When S (native sulfur, Fddd) is measured, the band gap is 2.6 eV (approximate). hybrid DFT (HSE06) gives S [P3_221] (remark: doubtful: it relaxed to a cell whose proportions differ from the given one's by over 8%) a computed widest gap near the Fermi level of 3.818 eV and a computed gap between filled and empty levels of 3.818 eV.

hybrid DFT (HSE06) gives Y2VPO8 [I-4m2] a computed widest gap near the Fermi level of 4.799 eV and a computed gap between filled and empty levels of 4.799 eV.

hybrid DFT (HSE06) predicts that Si substituting for Ge (site 1 of 2) in Hf3Ge3N8 [C2] (1 in 6) has a computed widest gap near the Fermi level of 2.971 eV and a computed gap between filled and empty levels of 2.971 eV.

PBEsol+D3 predicts that a neutral Cl vacancy (site 3 of 3) in Hg2InAlCl4 [Cm] (32-atom cell) has a computed widest gap near the Fermi level of 0.776 eV and a computed gap between filled and empty levels of 0.000 eV.

hybrid DFT (HSE06) gives Br_{I} (3-fold site) in rubidium beryllium iodide RbBeI3 [C2/m] (1 in 18) a computed widest gap near the Fermi level of 4.907 eV and a computed gap between filled and empty levels of 4.907 eV.

PBE0@PBE predicts that S_{Se} in a sheet of gallium selenide GaSe (1 in 18) has a computed widest gap near the Fermi level of 3.537 eV and a computed gap between filled and empty levels of 3.537 eV.

r2SCAN+rVV10 gives Cr_{Si} in thortveitite-type O7Si2Y2 (25% Cr) a computed widest gap near the Fermi level of 2.153 eV and a computed gap between filled and empty levels of 2.153 eV.

B3PW91 predicts that Ti_{i}^0 in magnesium titanium oxide Mg6TiO8 [Fm-3m] (30-atom cell) has a computed widest gap near the Fermi level of 3.076 eV, a computed gap between filled and empty levels of 2.106 eV, a net spin moment of the cell of 1.999 μB and a largest spin moment on one atom of 0.804 μB.

DFT (r2SCAN) gives P substituting for O (site 4 of 5) in RbLaW2O8 [C2/m] (1 in 16) (remark: doubtful) a computed widest gap near the Fermi level of 1.429 eV.

In experiments on undoped CdGeAs2 (I-42d), the band gap is 0.53 eV (0 K). PBE0 gives Te substituting for Cd in chalcopyrite CdGeAs2 [I-42d] (1 in 8) a computed widest gap near the Fermi level of 0.803 eV and a computed gap between filled and empty levels of 0.803 eV.

DFT (r2SCAN) gives H_{i}^0 in francium sodium bromide Fr2Na3Br5 [C2/m] (30-atom cell) a computed widest gap near the Fermi level of 2.752 eV and a computed gap between filled and empty levels of 2.752 eV.

TASK predicts that HgPo [P3121] has a computed widest gap near the Fermi level of 0.618 eV and a computed gap between filled and empty levels of 0.618 eV.

DFT (r2SCAN) gives As substituting for Sb in InAlPSb [P2221] (6.25% As) a computed widest gap near the Fermi level of 0.713 eV and a computed gap between filled and empty levels of 0.713 eV.

hybrid DFT (HSE06) gives a neutral P-on-Al antisite (site 2 of 3) in Al3NP2 [P-4m2] (48-atom cell) a computed widest gap near the Fermi level of 0.804 eV and a computed gap between filled and empty levels of 0.000 eV.

CAM-B3LYP predicts that Cl_{O} (site 1 of 2) in CrFO4P [C2/c] (1 in 16) (remark: doubtful) has a computed widest gap near the Fermi level of 3.419 eV.

hybrid DFT (HSE06) gives Sc_{Y}^0 (site 3 of 3) in yttrium scandium aluminum nitride Y3Sc4AlN8 [P2] (32-atom cell) a computed widest gap near the Fermi level of 1.197 eV and a computed gap between filled and empty levels of 1.197 eV.

As measured, undoped CoGeTe (orthorhombic, Pbca) has a band gap of 0.6 eV (approximate). hybrid DFT (HSE06) gives a neutral Te-on-Co antisite in CoGeTe [Pbca] (24-atom cell) (remark: doubtful: a missing or small moment may come from starting with too little spin, or none) a computed widest gap near the Fermi level of 0.255 eV, a computed gap between filled and empty levels of 0.000 eV, a net spin moment of the cell of 0.000 μB and a largest spin moment on one atom of 0.001 μB.

r2SCAN+rVV10 predicts that S_{As} in potassium zinc arsenide KZnAs [P-6m2] (1 in 12) has a computed widest gap near the Fermi level of 0.775 eV and a computed gap between filled and empty levels of 0.000 eV.

optB88-vdW predicts that a neutral Pb-on-S antisite (site 1 of 3) in Pb4CdS5 [Immm] (30-atom cell) has a computed widest gap near the Fermi level of 0.345 eV and a computed gap between filled and empty levels of 0.000 eV.

hybrid DFT (HSE06) predicts that Sn_{Ga} (site 1 of 2) in ordered In1.5Ga0.5O3 [R-3] (1 in 4) has a computed widest gap near the Fermi level of 2.480 eV and a computed gap between filled and empty levels of 0.000 eV.

r2SCAN0 predicts that a vanadium atom occupying an aluminum lattice site in tungsten aluminum oxide WAlO4 [C2/m] (1 in 8) has a computed widest gap near the Fermi level of 3.103 eV, a computed gap between filled and empty levels of 3.103 eV, a net spin moment of the cell of 2 μB and a largest spin moment on one atom of 1.662 μB.

HSE12s gives Zn_{Ga} in a sheet of rhodium gallium selenide RhGaSe3 (1 in 4) (remark: doubtful: the run may have ended in a false, metastable or unconverged electronic or spin state) a computed widest gap near the Fermi level of 1.537 eV, a net spin moment of the cell of 0.000 μB and a largest spin moment on one atom of 0.000 μB.

When undoped AgGaO2 (R-3m) is measured, the optical gap is 2.38 eV (optical onset). DFT (r2SCAN) predicts that Se_{Ag} in α-AgGaO2 [R-3m] (1 in 7) has a computed widest gap near the Fermi level of 0.754 eV and a computed gap between filled and empty levels of 0.000 eV.

hybrid DFT (HSE06) gives a neutral O vacancy (next to 3 Si and 1 Zn) in Zn2GeSi2O8 [C2/m] (39-atom cell) a computed widest gap near the Fermi level of 3.345 eV and a computed gap between filled and empty levels of 3.345 eV.